First-principles data

| Formula | Space group | System | Theory | Calculated widest gap near the Fermi level [eV] | Calculated gap between filled and empty levels [eV] | experimental value |
|---|---|---|---|---|---|---|
| beta-Lu$_2$Si$_2$O$_7$ | - | - | DD-r²SCANH | 8.243 | 8.243 | optical gap 7.15 eV (10 K, exciton peak in synchrotron VUV luminescence excitation) |
| Ag2CdSiS4 | Pmn21 | Sn substituting for Si, 1 in 4 | DFT-HSE06 | 2.029 | 2.029 | undoped Ag2CdSiS4 (Pmn21): band gap 2.56 eV (powder, diffuse reflectance) |